First-principles data

With PBEsol, we obtain for ordered Hf0.5Zr0.5Zn (P4mm) a bulk modulus B of 107 GPa.

With PBEsol, we obtain for Bi1 La1 O2 Se1 (P21/m) (uniaxial ε_[001] = +3%, ε_⊥ = 0) a static relative permittivity of 36.1.

With r2SCAN, we obtain for cubic perovskite RbMgCl3 ((110) plane strained biaxially by -0.5%) a mean atomic volume of 24.9 Å3/atom. Experiment gives unstrained RbMgCl3 (P63/mmc) a volume of 25.54 Å³/atom (diffraction).

Calculations on La1 N4 Sc3 (P4/mmm) with r2SCAN yield a mean atomic volume of 13.5 Å3/atom.

Calculations on Co2 Pb1 Sc1 (Fm-3m) with PBEsol+DMFT yield a computed energy band gap of 0.00 eV.

Calculations on SrSc2TiO6 (P-3m1) with LDA yield an average electron effective mass of 1.98 m_0.

With HSE06, we obtain for Cd1 Cr1 F6 Ga1 (P312) a mean atomic volume of 16.6 Å3/atom.

With PBEsol, we obtain for BaMg2Sb2O8 (R-3) a bulk modulus B of 50 GPa.

Calculations on Mg3ZnS2Te2 (Pmm2) with PET-MAD-S 1.6 (machine-learned potential) yield a bulk modulus B of 47 GPa.

Calculations on Zn2Ge2P2SbAs (P1) (+2.4% biaxial strain in the (001) plane, other dimensions held) with r2SCAN yield a lowest ω_opt(Γ) (< 0 if imaginary) of 78.65 cm⁻¹.

With MACE-MPA-0 (machine-learned potential), we obtain for PbZn3Se4 (P-43m) (on the lattice of PbZn3S4) a lowest ω_opt(Γ) (< 0 if imaginary) of -44.33 cm⁻¹.

Calculations on Pb3 Se8 Te1 (R-3m) with r²SCAN+rVV10 yield a lowest ω_opt(Γ) (< 0 if imaginary) of 31.25 cm⁻¹.

Calculations on ordered SbSeBr0.75Cl0.25 (Cm) with r²SCAN+D3(BJ) yield a direction-averaged hole mass m_h (harmonic mean) of 0.851 m_0, a max. Γ phonon freq. (computed cell) of 225.8 cm⁻¹ and a ΔE_mix vs. P63mc SbSeCl and P63mc SbSeBr of 0.854 meV/atom.

With PET-MAD-S 1.6 (machine-learned potential), we obtain for S2 Sn1 (Pnnm) (keeping the PbS2 lattice) a lowest ω_opt(Γ) (< 0 if imaginary) of -123.5 cm⁻¹.

Calculations on In1 Mg9 Sn2 (P4/mmm) with HSE06 yield a computed energy band gap of 0.00 eV.

Calculations on Be1 Cd3 Te5 Zn1 (R3m) with r2SCAN yield a direction-averaged hole mass m_h (harmonic mean) of 0.276 m_0.

With r2SCAN, we obtain for As2 O2 Sr2 Te3 (C2/m) (remark: doubtful) a mean clamped-ion dielectric constant of 16.27 and a directionally averaged long-wavelength refractive index of 4.033.

Calculations on Au1 In1 Sc2 (P4/mmm) (P = 1 GPa) with PET-OMat-S (machine-learned potential) (remark: without LO-TO splitting) yield a highest phonon wavenumber at q = 0 (without LO–TO splitting) of 221 cm⁻¹.

With rVV10, we obtain for C2H3CuClN (P21/m) (keeping the C2H3AuClN lattice) a lowest ω_opt(Γ) (< 0 if imaginary) of 29.32 cm⁻¹.

Calculations on Fe1 Ni3 Zr8 (P422) with AM05 (remark: doubtful: it includes the strain energy of another functional's geometry) yield a ΔE_mix vs. I4/mcm Zr2Ni and I4/mcm Zr2Fe of 5.549 meV/atom.

Calculations on Ga1 Mn2 Si1 (P4/mmm) (keeping the Mn2AlSi lattice) with PET-OMat-S (machine-learned potential) yield a lowest ω_opt(Γ) (< 0 if imaginary) of 157.4 cm⁻¹.

With PBEsol, we obtain for Ba1 Cu2 Pt2 (I4/mmm) a ΔH_f of -0.24 eV atom⁻¹.

With r2SCAN, we obtain for Ti2NbRh3 (P4/mmm) a ΔH_f of -0.70 eV atom⁻¹.

Calculations on Au1 Cl1 Se1 (P-1) with optPBE-vdW yield a computed minimum direct band gap of 0.709 eV.

With PBEsol, we obtain for B8 AlAs a lowest ω_opt(Γ) (< 0 if imaginary) of 156.8 cm⁻¹.

Calculations on Ag5 Sr1 (P6/mmm) ((11-20) plane strained biaxially by -3%) with HSE06 yield a lowest ω_opt(Γ) (< 0 if imaginary) of 51.00 cm⁻¹.

Calculations on KIF2 (P63/mmc) (-3% biaxial strain in the (10-10) plane) with r2SCAN yield a mean atomic volume of 25.0 Å3/atom.

Calculations on Hg1 Pb2 Sn2 Te5 (Cm) with r2SCAN yield a mean atomic volume of 33.7 Å3/atom.

With PBEsol, we obtain for Ag2 In1 Se6 Sr2 Y1 (Cm) a transverse elastic wave velocity in the polycrystal of 1.948 km s⁻¹ and a θ_D from elastic constants of 222.7 K.

Calculations on Co1 Fe1 Si1 Ta1 (F-43m) with r2SCAN yield a volumetric mass density of 10.87 g/cc, a mean nearest-neighbour (NN) spacing of 2.523 Å and an average distance d_avg from Ta to the 8 nearest atoms of 2.524 Å.

Calculations on Cu1 O3 Se1 (P-1) (P = 8 GPa) with LDA+U (remark: not the ground state) yield a largest local spin magnetic moment μ_spin of 0.625 μ_B. When Cu1 O3 Se1 (monoclinic, P21/c) at ambient pressure is measured, the ordered moment is 0.46 μB (for Cu, 1.5 K, neutron diffraction).

Calculations on Co1 Si2 W1 Zr1 (I-4m2) ((110) plane strained biaxially by -1.5%) with HSE06 yield a lowest ω_opt(Γ) (< 0 if imaginary) of 125.6 cm⁻¹.